Calculated properties

optB86b-vdW predicts that Sr2CrO2Cl2 (space group I4/mmm) (on the lattice of Sr2CoO2Cl2) has a magnetization M of 0.57 μB per atom.

PBEsol predicts that monoclinic MgRuO4Cl (space group C2/m) has a magnetization M of 0.14 μB per atom.

PBEsol gives CrAu5 (space group Cmmm) (-2.25% biaxial strain in the (001) plane, other dimensions held) a magnetization M of 0.00 μB per atom.

r²SCAN predicts that orthorhombic barium molybdenum oxide (BaMo2O4) (space group Imma) has a magnetization M of 0.00 μB per atom.

HSE06 predicts that LaNiO4 (space group P-1) (+1% uniaxial strain along [001]) has a magnetization M of 0.17 μB per atom.

r2SCAN+rVV10 predicts that tetragonal Cr-Pt-Pd compound CrPt2Pd (space group P4/mmm) has a magnetization M of 0.73 μB per atom.

HSE12 gives monoclinic copper vanadium telluride (CuV2Te4) (space group C2/m) a magnetization M of 0.53 μB per atom.

LDA (VWN) gives L12 MnPt3 (space group Pm-3m) (+1% biaxial strain in the (111) plane) a magnetization M of 1.05 μB per atom. In the lab, unstrained MnPt3 (Pm-3m) shows a saturation moment per atom of 1.01 μB.

rVV10 gives hexagonal TiSTe (space group P-6m2) (P = 6 GPa) a magnetization M of 0.05 μB per atom.

HSE06 gives orthorhombic Eu-Sc-Zn compound EuScZn4 (space group Pmmm) a magnetization M of 1.21 μB per atom.

PBEsol gives monoclinic Co-Ag-Cu compound Co3Ag2Cu (space group C2/m) (lattice parameters set to Co3Ag2Al values) a magnetization M of 0.84 μB per atom.

LDA (VWN) predicts that infinite-layer LaNiO2 (-1% (100) biaxial strain) has a magnetization M of 0.00 μB per atom.